DFT results

SCAN+rVV10 predicts that Zr5TiGa2C2 [Amm2] has a density of states within about 0.2 eV of the Fermi energy of 0.694 states/eV per atom.
optPBE-vdW gives the lead arsenide PbAs [P63/mmc, no. 194] a calculated electronic band gap of 0.00 eV.
rev-vdW-DF2 predicts that the silver titanium bromide Ag2TiBr6 [R-3, no. 148] (remark: doubtful) has a m_h* (harmonic average over directions) of 1.385 m₀.
LDA predicts that the Li-Au compound LiAu2 [Fd-3m, no. 227] (remark: without LO-TO splitting) has a maximum zone-center phonon frequency (no LO-TO splitting) of 268 cm-1.
HSE06 gives a two-dimensional structure of cesium monoxide a CBM depth below vacuum of 1.09 eV.
r²SCAN predicts that the Ti-Co-Al compound Ti3Co3Al2 [R32, no. 155] has an enthalpy of formation of -0.31 eV atom⁻¹.
HSE06+D3 gives C17H15NO4 [P1, no. 1] (1.5 GPa) an a of 5.960 Å, a lattice constant b of 7.437 Å, a unit-cell parameter c of 7.699 Å, a density of 1.543 g cm⁻³, an average nearest-neighbor distance of 1.120 Å and a shortest O–neighbor distance in the first coordination shell of 0.973 Å. In the lab, C17H15NO4 (P1) shows a = 6.472, b = 7.728, c = 7.996 Å (single crystal, 293.15 K, single-crystal X-ray diffraction, on the paper's own axes).
rev-vdW-DF2 gives Ag2AsF8 [C2/m] (on the lattice of Ag2SbF8) a density of states within about 0.4 eV of the Fermi energy of 0.276 states/eV per atom.
WC predicts that barium tungsten oxide [I41/amd, no. 141] has an enthalpy of formation of -2.66 eV atom⁻¹. In the lab, BaWO4 (I41/a) shows a formation enthalpy of -1703 kJ/mol (298 K).
HSE06 predicts that the thallium aluminum oxide TlAlO2 [Ima2, no. 46] (in the TlGaO2 lattice) has a calculated electronic band gap of 3.77 eV.
SevenNet-l3i5 (machine-learned potential) gives the Nb-Ta-Mo compound Nb2TaMo [Fm-3m, no. 225] (in the Nb2WMo lattice) a compression modulus of 231 GPa.
r²SCAN gives the strontium tantalum oxide SrTaO2 [C2/m, no. 12] a density of 9.339 g cm⁻³, an average nearest-neighbor distance of 2.302 Å, an a of 5.829 Å, a lattice constant b of 3.366 Å, a unit-cell parameter c of 5.784 Å and a lattice parameter β (conventional cell) of 109.6 deg.
SevenNet-0 (machine-learned potential) predicts that KBiSTe [R3m, no. 160] has a compression modulus of 27 GPa.
PBEsol predicts that the Pd-Au-Ag-Sn compound Pd2AuAgSn4 [P-3m1, no. 164] (uniaxially strained by +1% along [0001]) has a volume per atom of 21.0 Å³/atom.
M05-2X gives the gold vanadium fluoride AuVF6 [R-3, no. 148] (uniaxially strained by +2% along [0001]) a calculated direct band gap of 5.159 eV.
r²SCAN predicts that the Co-Ir-Al compound Co2Ir3Al4 [Pmmm, no. 47] has a density of states within about 0.2 eV of the Fermi energy of 0.480 states/eV per atom, a spin polarization ratio near the Fermi energy of -39.09 % and a highest spin moment of any atom of 2.134 μ_B.
r²SCAN gives the scandium silver vanadium telluride Sc3Ag3VTe8 [R-3m, no. 166] a volume per atom of 27.7 Å³/atom.
mTASK gives C6H4S4 [P21/c, no. 14] a calculated direct band gap of 2.106 eV.
r²SCAN gives the niobium hafnium carbide Nb2Hf2C3 [R3m, no. 160] a volume per atom of 13.3 Å³/atom.
G0W0+BSE gives scheelite-type rubidium perrhenate (biaxial ε_∥ = +3%, (100) plane) a lowest direct exciton binding energy of 3.266 eV, a lowest optically allowed excitonic transition energy of 4.397 eV and a refractive index n at 589 nm with electron-hole interaction of 1.648.
optB88-vdW predicts that the Rb-K-Zn-Bi compound Rb2K2ZnBi2 [R-3m, no. 166] has an electron band mass of 0.17 m₀.
MS-PBEl predicts that TiRu5Al4 [P4/mmm] has a density of states within about 0.2 eV of the Fermi energy of 0.731 states/eV per atom.
optPBE-vdW predicts that the In-Ga-Bi compound In6GaBi [P4/mmm, no. 123] (biaxial ε_∥ = +3%, (100) plane) has a density of states within about 0.2 eV of the Fermi energy of 0.453 states/eV per atom.
SevenNet-0 (machine-learned potential) predicts that the In-Ni compound InNi5 [P-62m, no. 189] has a compression modulus of 151 GPa.
PBEsol gives Cu2FeSiSe4 [Pmn21, no. 31] (remark: not the ground state) an enthalpy of formation of -0.21 eV atom⁻¹.
PET-OMat-S (machine-learned potential) gives Y2NiAl4Ge2 [I4/mmm] a volume per atom of 18.6 Å³/atom.
r²SCAN gives Si5Ge6C [P3m1, no. 156] (uniaxially strained by -1.5% along [0001]) a calculated electronic band gap of 0.00 eV.
PBEsol gives Ca3AsClBr2 [P4/mmm, no. 123] a compression modulus of 39 GPa.
r²SCAN+D4 gives C30H20 [P-1, no. 2] (1 GPa) (remark: doubtful: the cell isn't fully relaxed) a calculated direct band gap of 1.566 eV.
PBEsol+D3 predicts that NaBrF2 [R-3m, no. 166] (5 GPa) has a m_h* (harmonic average over directions) of 0.987 m₀.
r²SCAN gives Sr4Ru2CoNiSi4 [P1, no. 1] a volume per atom of 24.2 Å³/atom.
PET-OMat-S (machine-learned potential) gives the palladium germanide PdGe4 [P3121, no. 152] a volume per atom of 19.0 Å³/atom.